Computed values

[r2SCAN+U] Cu5V2O10 [P21/c]: energy of the lowest non-altermagnetic order relative to the lowest altermagnetic order = -1.3 meV per magnetic atom
[r2SCAN] trigonal LaTiRuO6 [#149]: mass density = 5.34 g/cm³, signed distance to the hull of all other phases (positive above) = -11 meV atom⁻¹, cohesive energy E_c = 6.19 eV/atom
[PBEsol] HfSb [P213]: shear modulus = 63 GPa, Young's modulus = 161 GPa
[r2SCAN] orthorhombic MgAu [#62]: volume = 17.6 Å3/atom; vs experiment: MgAu (Pm-3m): volume = 17.48 Å³/atom (diffraction)
[r2SCAN] Ca2La4Ni3N6 [Immm]: volume = 16.6 Å3/atom
[r2SCAN] monoclinic Na3Mn2P3 [#11]: mass density = 2.71 g/cm³, signed distance to the hull of all other phases (positive above) = 150 meV atom⁻¹, cohesive energy E_c = 2.99 eV/atom, density of states at the Fermi level = 0.16 per eV per atom
[r2SCAN+U] orthorhombic MgInMoO4 [#74]: shear modulus = 52 GPa, Young's modulus = 140 GPa
[r2SCAN] tetragonal CrMn2Pd [#123]: mass density = 7.69 g/cm³, signed distance to the hull of all other phases (positive above) = 36 meV atom⁻¹, cohesive energy E_c = 3.75 eV/atom, density of states at the Fermi level = 0.64 per eV per atom